Calculated properties

Crystal & Symmetry & System & Method & Remark & Result & experiment \\
\hline
CdSb₂ & Pna2₁ & - & PBE & - & vt (polycrystal) 1.662 km/s; elastic Debye temperature θD 165.7 K & - \\
ordered Ge₀.₅Si₀.₅C & P6̄m2 & - & LDA & - & ΔEf 0.7 eV per atom & - \\
Sn3N4 & P31c & - & PBEsol & - & single-crystal elastic constant C33 185.3 GPa; single-crystal elastic constant C44 42.42 GPa; Poisson's ratio (Hill) 0.335; Vickers hardness (empirical model) 6.641 GPa; speed of sound (longitudinal, polycrystalline) 5.529 km/s; vt (polycrystal) 2.756 km/s & Sn3N4 (γ, spinel, Fd-3m): Vickers hardness = 11 GPa \\
wurtzite HgTe & - & lattice fixed to that of CdTe & PBEsol & doubtful & polycrystalline shear modulus in the Voigt-Reuss-Hill approximation 12.62 GPa; VRH-averaged elastic modulus E 34.58 GPa; single-crystal elastic constant C11 61.49 GPa; single-crystal elastic constant C12 40.13 GPa; single-crystal elastic constant C13 29.68 GPa; single-crystal elastic constant C33 75.38 GPa & unstrained HgTe (F-43m): shear modulus = 14.7 GPa, Young's modulus = 39.4 GPa (290 K, Hill average from single-crystal stiffnesses) \\
ordered IrGe₀.₂₅Si₀.₇₅ & R3 & - & PBEsol & - & density 14.21 g/cm^3; mean distance to the closest neighbouring atom 2.479 angstrom; lattice constant a 6.717 angstrom; length of lattice vector c 8.306 angstrom; mean Ir-site bond distance (CN = 13) 2.743 angstrom & - \\
Sn2Si3 & C2/m & - & PET-MAD-S 1.6 (machine-learned potential) & - & average volume per atom 25 Å³/atom & - \\
Cu₆Hg₃As₄S₁₂ & R3 & uniaxially strained by -1% along [0001] & PBEsol & - & ⟨ε⊥⟩ 0.283 % & - \\
Hf3N2O3 & Cmc21 & on the lattice of Ti3N2O3 & PBEsol & - & calculated energy gap 3.2 eV & - \\
Cs₆OBr₄ & R3̄c & biaxially strained by -0.8% in the (0001) plane & PBEsol & - & calculated energy gap 1.9 eV & - \\
SnGeO4 & Cmmm & at 2.5 GPa & LDA (VWN) & - & calculated smallest direct gap 1.051 eV & - \\
hexagonal Li₃Sb & P6₃/mmc & - & PBEsol & - & ε(0) 12 & - \\
Ta3WS8 & Imm2 & -2.4% biaxial strain in the (010) plane & PBE+D3(BJ) & - & average volume per atom 17 Å³/atom & - \\
CsLaCl₄ & R3̄m & lattice fixed to that of CsLuCl₄ & SevenNet-l3i5 (machine-learned potential) & - & B0 35 GPa & - \\
ScPb₂SbO₆ & P4/mmm & at 6 GPa & CHGNet 0.3.0 (machine-learned potential) & - & average volume per atom 13 Å³/atom & - \\
InNa₃O₂ & Pmmm & - & r²SCAN & - & ΔEf -1.0 eV per atom & - \\
PbGeBiAs & R3m & - & LDA & - & average volume per atom 28 Å³/atom & - \\
zinc-blende InSb & F-43m & - & LDA & - & polycrystalline shear modulus in the Voigt-Reuss-Hill approximation 21.76 GPa; VRH-averaged elastic modulus E 56.42 GPa; single-crystal elastic constant C11 65.50 GPa; single-crystal elastic constant C12 36.61 GPa; single-crystal elastic constant C44 28.64 GPa; Poisson's ratio (Hill) 0.297 & shear modulus = 22.1 GPa (isotropic average of measured elastic constants), Young's modulus = 61.9 GPa (zincblende, isotropic polycrystal average), C11 = 64.7 GPa (cubic), C12 = 36.65 GPa (zincblende, single crystal, 298 K), C44 = 30.2 GPa (cubic ZnS structure), Poisson's ratio = 0.298 (isotropic average of measured elastic constants) \\
WO₂ & P2₁/c & lattice fixed to that of HfO₂ & PBE & - & calculated energy gap 0.0 eV & - \\
Na₅NiO₄ & Pmn2₁ & - & PBE+U & - & lattice constant a 7.518 angstrom; cell parameter along the b axis 6.295 angstrom; length of lattice vector c 5.991 angstrom & - \\
HfSi₂O₆ & C222 & - & PBE & - & me* 0.58 m₀ & - \\
CoAg & P6̄m2 & - & SevenNet-l3i5 (machine-learned potential) & - & polycrystalline shear modulus in the Voigt-Reuss-Hill approximation 44.28 GPa; VRH-averaged elastic modulus E 119.8 GPa; single-crystal elastic constant C11 225.3 GPa; single-crystal elastic constant C12 144.0 GPa; single-crystal elastic constant C13 71.08 GPa; single-crystal elastic constant C33 213.9 GPa & - \\
Re2S3Se & P3m1 & - & PBE+D3(BJ) & - & ΔEf -0.3 eV per atom & - \\
GaCu₂InO₄ & C2/m & - & MACE-MPA-0 (machine-learned potential) & - & ΔEf -1.3 eV per atom & - \\
4H-SiC & P63mc & at 4 GPa & PBEsol & - & ΔV/V0 -1.724 % & - \\
CoIr₃Sn₄ & R3 & - & PBE & - & DOS(EF) 0.201 states/eV per atom & - \\
B2 NiAl & Pm3̄m & biaxially strained by -1.6% in the (111) plane & PBEsol & - & lattice constant a 2.841 angstrom; density 6.206 g/cm^3; mean distance to the closest neighbouring atom 2.447 angstrom; shortest Al–X distance (X in the first shell) 2.447 angstrom; distance from aluminum to the furthest atom in its first coordination sphere 2.502 angstrom; out-of-plane strain normal to (111) 0.908 % & unstrained NiAl (Pm-3m): density = 5.86 g/cm³; unstrained NiAl (β, ordered bcc, Pm-3m): a = 2.91 Å \\
ordered Hf₀.₅Zr₀.₅S₂ & P3̄m1 & uniaxially strained by -0.8% along [11̄00] & PBE+D3(BJ) & - & calculated smallest direct gap 1.426 eV & - \\
Pb₂HfZrO₆ & I4/m & - & MACE-MPA-0 (machine-learned potential) & - & lowest optical-branch frequency at the BZ center (negative for an imaginary mode) -77.95 cm^-1 & - \\
MgCd₂ZnS₄ & P3m1 & biaxially strained by +1.5% in the (0001) plane & PET-OMAD-S (machine-learned potential) & - & total energy per atom referenced to zero strain 3.187 meV per atom; mean in-plane stress σ∥ (positive = tensile) 1.481 GPa & - \\
TiSn₂Si₃O₁₂ & P2 & biaxially strained by +2% in the (100) plane & PET-MAD-S 1.6 (machine-learned potential) & - & average volume per atom 16 Å³/atom & - \\
TaVCN & P6̄ & - & PET-OMat-S (machine-learned potential) & - & average volume per atom 11 Å³/atom & - \\
SnCO₄ & C2/m & - & PBEsol & - & average volume per atom 13 Å³/atom & - \\